With DFT-r2SCAN, we obtain for BaMg$_2$Cd$_4$ (#62) a shear modulus of 20 GPa and a Young's modulus of 53 GPa.
Calculations on PdO2 (Fd-3m) (temperature: 300, carriers: electrons, doping: 19) with DFT-r2SCAN yield a longitudinal modulus, as AMSET was given it of 152 GPa.
Calculations on the (10-1) surface of NaAgIn2Se4 (P2/c) with r²SCAN+rVV10 yield an ionization energy of 5.23 eV.
With DFT-r2SCAN, we obtain for ordered Ta$_{0.5}$Nb$_{0.5}$C (#123) a net moment of 0.00 μB/atom.
Calculations on Cs4FeRuO6 (P-1) with r²SCAN+U yield a largest atomic moment of 3.65 μB, a magnetisation of 0.00 T and a lead of parallel spins over the best other order of -35 meV per magnetic atom.
Calculations on Mg$_5$Al$_{16}$O$_3$ (#139) with DFT-PBEsol yield a density of 2.74 g/cm³, an energy above competing phases of 64 meV/atom and a states at Fermi level of 0.32 per eV per atom.
With DFT-r2SCAN, we obtain for TiW7 (Im-3m) a density of 17.51 g/cm³, an energy above competing phases of 7 meV/atom, a cohesive energy of 7.62 eV/atom and a states at Fermi level of 0.31 per eV per atom.
Calculations on K$_4$In$_3$GaP$_4$ (#6) (bands: hse06, direction: fastest, kelvin: 300, field: 100, length: 50) with ensemble Monte Carlo (on r²SCAN's valleys corrected by HSE06) (remark: with couplings borrowed from higher states, still rising where the simulation ends) yield a maximum drift velocity of electrons of 1.17 10⁷ cm/s.
With DFT-r2SCAN, we obtain for LaRuOsB$_2$ (#22) an energy of formation of -0.56 eV/atom.
Calculations on SrInSn$_4$ (#65) with DFT-PBEsol yield a shear modulus of 10 GPa and a Young's modulus of 28 GPa.
Calculations on a (001)-oriented surface of MgCoIn (#131) with DFT-r2SCAN yield a surface energy of 1.37 J/m2.
With revTPSS, we obtain for LaRu$_3$B$_2$ (#191) an energy of formation of -0.41 eV/atom.
Calculations on a (011)-oriented surface of GeOS (#24) with DFT-r2SCAN yield a surface energy of 0.64 J/m2.
Calculations on (B$_4$P$_5$H$_{20}$)(BF$_4$) (#1) with DFT-r2SCAN yield a net moment of 0.00 μB/atom.
With r²SCAN+rVV10, we obtain for NbV$_3$O$_{10}$ (#115) a volume of 12.8 Å³/atom.
Calculations on K$_2$Na$_2$HgSb$_2$ (#135) with DFT-r2SCAN yield a calculated band gap of 0.07 eV.
With DFT-PBEsol, we obtain for Ir$_3$Zn$_2$Al (#164) an energy of formation of -0.42 eV/atom.
Calculations on InC3Te (P-6m2) with DFT-HSE06 yield a calculated band gap of 0.11 eV.
With DFT-r2SCAN, we obtain for Mg3V2O8 (R-3m) (temperature: 300) a lattice thermal conductivity in its best direction at 300 K by the Boltzmann equation in r2SCAN of 10.29 W/(m K), a mean lattice thermal conductivity with one isotope of each element at 300 K by the Boltzmann equation in r2SCAN of 9.15 W/(m K), a share of the heat-carrying phonons' scattering that is by four-phonon collisions at 300 K by the Boltzmann equation in r2SCAN of 4.9 %, a free path beyond which half of the heat is carried at 300 K by the Boltzmann equation in r2SCAN of 31.4 nm, a lattice thermal conductivity along a at 300 K by the Boltzmann equation in r2SCAN of 8.46 W/(m K) and a lattice thermal conductivity along b at 300 K by the Boltzmann equation in r2SCAN of 8.46 W/(m K).
Calculations on MgZnBe$_4$N$_4$ (#164) with DFT-r2SCAN yield an energy of formation of -0.97 eV/atom.
Calculations on CuMgTiO$_4$ (#74) with r²SCAN+U yield a density of 4.36 g/cm³ and an energy above competing phases of 71 meV/atom.
With DFT-r2SCAN, we obtain for tetragonal lead titanate (#99) a volume of 13.2 Å³/atom. When it is measured, the volume is 12.68 Å³/atom (298 K, diffraction).
With strained cells' levels (r²SCAN, without spin-orbit coupling), we obtain for BiCuTe$_2$ (#156) (temperature: 300, bands: hse06, carriers: holes, doping: 19) a holes' deformation potential of 2.1 eV.
Calculations on ZrMoO$_5$ (#129) with rev-vdW-DF2 yield an energy of formation of -2.55 eV/atom.